Computed values

GaSe [P63/mmc, No. 194]
functional: PBE
cell volume per atom: 21.4 Å³/atom
lab value: GaSe (P-6m2): volume = 24.14 Å³/atom (diffraction)